[r2SCAN] Pt4AlGa3Ge4 in P-43m, -2% uniaxial strain along [001]: theoretical density = 10.30 g/cm^3, average nearest-neighbor distance = 2.566 Å, shortest center-to-vertex distance in the Al coordination polyhedron = 2.542 Å, largest Al–ligand distance in the first coordination shell = 2.542 Å, mean lateral strain ε_lat = 0.867 %
[PBEsol] MgCu2SiSe4 in Pmn21, [010], [100] shear strain component = +2.25% (remark: doubtful): static relative permittivity = 10.4
[LDA] CsIrSe2 in P63/mmc: m_h* (harmonic average over directions) = 0.654 mₑ
[HSE06+D3(BJ)] ZnN6 in P21/c, uniaxial strain ε = -1.5% along [010]: average volume per atom = 13.8 Å3/atom
[PBEsol] CsIrS2 in R-3m: average volume per atom = 21.6 Å3/atom
[r2SCAN] LaOBr in P4/nmm: static relative permittivity = 14.6 [measured: LaOBr (tetragonal layered, P4/nmm): static permittivity = 9 (nanostructure, along c, 300 K, Dirac point shift in dual-gated graphene field-effect devices)]
[PBEsol] BeCd3Te3Se in R3m: average volume per atom = 29.2 Å3/atom
[HSE06+D3] H in Pa-3, at 1 GPa (remark: doubtful: two programs disagree under rVV10): theoretical band gap = 10.45 eV [measured: H2 (solid, P63/mmc): optical gap = 10.9 eV (electronic excitation threshold at zero pressure)]